We ran HSE06 hybrid DFT on δ′-niobium(III) nitride [P6<sub>3</sub>/mmc, #194] (remark: without LO-TO splitting) and found that its top optical phonon is 693 cm⁻¹.

When the Ca-In compound CaIn<sub>3</sub> [Pm-3m, #221] is calculated with HSE06 hybrid DFT (remark: without LO-TO splitting), the top optical phonon is 181 cm⁻¹.

We ran r2SCAN meta-GGA on ordered SrScIn<sub>0.75</sub>Ga<sub>0.25</sub> [I4mm, #107] (+2% uniaxial deformation along [110], cell otherwise fixed) (remark: without LO-TO splitting) and found that its top optical phonon is 227 cm⁻¹.

When Bi2STeCl2 [P3m1] is calculated with PET-MAD-S 1.6+D3(BJ) (machine-learned potential) (remark: without LO-TO splitting), the top optical phonon is 253 cm⁻¹.

We ran DFT (PBEsol) on ordered Cd<sub>0.25</sub>Hg<sub>0.25</sub>Zn<sub>0.5</sub>Te [P-42m, #111] (remark: without LO-TO splitting) and found that its top optical phonon is 172 cm⁻¹.

We ran r2SCAN meta-GGA on Nb<sub>4</sub>VCrC<sub>2</sub>N<sub>4</sub> [Cm, #8] (biaxially strained by +1.5% in the (100) plane) (remark: without LO-TO splitting) and found that its top optical phonon is 646 cm⁻¹.

When the V-Ni compound V<sub>4</sub>Ni [C2/m, #12] (biaxially strained by -3% in the (001) plane) is calculated with PET-OMat-S (machine-learned potential) (remark: without LO-TO splitting), the top optical phonon is 308 cm⁻¹.

When the yttrium aluminum fluoride YAlF<sub>6</sub> [Fm-3m, #225] is calculated with r2SCAN meta-GGA (remark: without LO-TO splitting), the top optical phonon is 660 cm⁻¹.

When ScZrMo4 [F-43m] is calculated with DFT (PBEsol) (remark: without LO-TO splitting), the top optical phonon is 327 cm⁻¹.

We ran PET-OMat-S (machine-learned potential) on the Ni-Ga-Pb compound Ni<sub>2</sub>Ga<sub>2</sub>Pb [P-3m1, #164] (remark: without LO-TO splitting) and found that its top optical phonon is 254 cm⁻¹.

We ran DFT (PBEsol) on SrHfO3 [R-3c] (remark: without LO-TO splitting) and found that its top optical phonon is 812 cm⁻¹.

When Mg3Cd2ZnS6 [P3m1] is calculated with PET-OMat-S+D3(BJ) (machine-learned potential) (remark: without LO-TO splitting), the top optical phonon is 394 cm⁻¹.

We ran CHGNet 0.3.0 (machine-learned potential) on the W-Ni compound WNi<sub>4</sub> [I4/m, #87] (remark: without LO-TO splitting) and found that its top optical phonon is 213 cm⁻¹.

When rock-salt hafnium(III) nitride [Fm-3m, #225] (+1.8% shear, axes [110] and [001]) is calculated with PET-OMAD-S (machine-learned potential) (remark: without LO-TO splitting), the top optical phonon is 522 cm⁻¹.

We ran EAM (force field) on the Ta-W compound Ta<sub>4</sub>W<sub>3</sub> [I4/mmm, #139] (remark: without LO-TO splitting) and found that its top optical phonon is 175 cm⁻¹.

When tellurobismuthite (dibismuth tritelluride) is calculated with rVV10 (remark: without LO-TO splitting), the top optical phonon is 133 cm⁻¹. Measurements on it find a highest zone-centre phonon of 134 cm⁻¹ (tetradymite, Raman spectroscopy).

We ran r2SCAN meta-GGA on ordered Cd<sub>0.5</sub>Zn<sub>0.5</sub>Se [Pmc2<sub>1</sub>, #26] (remark: without LO-TO splitting) and found that its top optical phonon is 214 cm⁻¹.

We ran PET-OMAD-S (machine-learned potential) on GaAl3As4 [P3m1] (on the lattice of InAl3As4) (remark: without LO-TO splitting) and found that its top optical phonon is 346 cm⁻¹.

We ran HSE06 hybrid DFT on the aluminum gallium germanide AlGa<sub>2</sub>Ge [P4/mmm, #123] (remark: without LO-TO splitting) and found that its top optical phonon is 210 cm⁻¹.

We ran DFT (PBEsol) on the Pt-Ga-Al compound Pt<sub>2</sub>Ga<sub>2</sub>Al [P-3m1, #164] (remark: without LO-TO splitting) and found that its top optical phonon is 318 cm⁻¹.

When YCuOSe [P4/nmm, #129] (at a pressure of 5 GPa) is calculated with PET-OMat-S (machine-learned potential) (remark: without LO-TO splitting), the top optical phonon is 532 cm⁻¹.

We ran MACE-MPA-0+D3(BJ) (machine-learned potential) on TlIn3H4Se4 [P1] (on the lattice of TlIn3H4S4) (remark: without LO-TO splitting) and found that its top optical phonon is 4249 cm⁻¹.

When ordered Mg<sub>0.5</sub>Hg<sub>0.5</sub>SnP<sub>2</sub> [I-4, #82] (under uniaxial strain of -1.6% in the [001] direction) is calculated with HSE06 hybrid DFT (remark: without LO-TO splitting), the top optical phonon is 368 cm⁻¹.

When the indium gallium aluminum nitride In<sub>2</sub>GaAl<sub>3</sub>N<sub>6</sub> [P31m, #157] is calculated with DFT (PBEsol) (remark: without LO-TO splitting), the top optical phonon is 708 cm⁻¹.

When ordered Mg<sub>0.5</sub>Zn<sub>0.5</sub>I<sub>1.5</sub>Br<sub>0.5</sub> [P1, #1] is calculated with r²SCAN+D3(BJ) (remark: without LO-TO splitting), the top optical phonon is 309 cm⁻¹.

When Ti2PtAg [P4/mmm] is calculated with DFT (PBEsol) (remark: without LO-TO splitting), the top optical phonon is 282 cm⁻¹.

When ordered Zn<sub>0.25</sub>Cd<sub>0.75</sub>S<sub>0.25</sub>Se<sub>0.5</sub>Te<sub>0.25</sub> [Cm, #8] (under uniaxial strain of +3% in the [010] direction) is calculated with HSE03 (remark: without LO-TO splitting), the top optical phonon is 262 cm⁻¹.

We ran r2SCAN meta-GGA on ordered ZnS<sub>0.25</sub>Se<sub>0.25</sub>Te<sub>0.5</sub> [R3m, #160] (remark: without LO-TO splitting) and found that its top optical phonon is 306 cm⁻¹.

We ran DFT (PBEsol) on Mg3Y2Sc [P4/mmm] (remark: without LO-TO splitting) and found that its top optical phonon is 244 cm⁻¹.

When AlB2-type HfB2 [P6/mmm] (+2.25% biaxial strain in the (10-10) plane, other dimensions held) is calculated with r2SCAN meta-GGA (remark: without LO-TO splitting), the top optical phonon is 804 cm⁻¹.

We ran r2SCAN meta-GGA on Ge<sub>4</sub>Si<sub>3</sub>C [Pm, #6] (remark: without LO-TO splitting) and found that its top optical phonon is 601 cm⁻¹.

We ran DFT (PBEsol) on Cs<sub>2</sub>MgC<sub>2</sub>O<sub>6</sub> [R-3m, #166] (remark: without LO-TO splitting) and found that its top optical phonon is 1409 cm⁻¹.